With r2SCAN, we obtain for Er4Ir7Ge6 in Im-3m, cubic a V/N of 16.9 Å3/atom.
With r2SCAN+U, we obtain for AgMnF6 in I4/mmm a V/N of 15.9 Å3/atom.
Calculations on Ba5Ga5Bi in P-6m2 with r2SCAN yield a V/N of 31.4 Å3/atom.
Calculations on LaSc2Ag in P4/mmm, tetragonal with r2SCAN yield a V/N of 25.3 Å3/atom.
Calculations on C12H8N6O2S2 in P-1 with r2SCAN+rVV10 yield a V/N of 10.3 Å3/atom.
With r2SCAN+rVV10, we obtain for SrPb2USe6 in R3, rhombohedral a V/N of 31.4 Å3/atom.
Calculations on Lu(SeO3)F in P21/m, monoclinic with r2SCAN yield a V/N of 16.0 Å3/atom.
With r2SCAN+rVV10, we obtain for Rb4Cd3Br10 in I4/mmm a V/N of 33.7 Å3/atom.
Calculations on Pt2RhSb in P4/mmm with r2SCAN yield a V/N of 16.1 Å3/atom.
Experimentally, Gd2Ge2O7 (P1) has a volume of 13.02 Å³/atom (diffraction). Calculations on cubic Gd2Ge2O7 with r2SCAN yield a V/N of 11.4 Å3/atom.
With r2SCAN, we obtain for CoAl2S4 in Fd-3m a V/N of 17.7 Å3/atom.
With r2SCAN+rVV10, we obtain for BaAu2VSe4 in I222, orthorhombic a V/N of 26.9 Å3/atom.
With r2SCAN+U, we obtain for MgCrBO4 in Pnma, orthorhombic a V/N of 9.1 Å3/atom.
With r2SCAN, we obtain for Pd3AuGa in P-1, triclinic a V/N of 15.4 Å3/atom.
Calculations on Cu5Ge in Cmmm, orthorhombic with r2SCAN yield a V/N of 12.0 Å3/atom.
With r2SCAN, we obtain for LaAmZr2O7 in Imma, orthorhombic a V/N of 14.1 Å3/atom.
Calculations on Sr2Ag2SbP in P-6m2 with r2SCAN+rVV10 yield a V/N of 25.6 Å3/atom.
Calculations on Sr2CaSi2 in P4/mbm, tetragonal with r2SCAN yield a V/N of 29.9 Å3/atom.
With r2SCAN+rVV10, we obtain for C7H5N3O in P21/c, monoclinic a V/N of 9.9 Å3/atom.
With r2SCAN+rVV10, we obtain for C11H14N2O3Pt in P-1, triclinic a V/N of 9.3 Å3/atom.
Calculations on AgAuZn4 in C2/m with r2SCAN yield a V/N of 15.1 Å3/atom.
Calculations on MgCu4Ga in F-43m, cubic with r2SCAN yield a V/N of 13.4 Å3/atom.
As measured, C28H8F10S4 (P-1) has a volume of 11.87 Å³/atom (153 K, diffraction). With r2SCAN+rVV10, we obtain for C28H8F10S4 in P-1 a V/N of 11.4 Å3/atom.
With r2SCAN+rVV10, we obtain for C10H8Br2Cl2CuN2 in P21/c, monoclinic a V/N of 13.3 Å3/atom.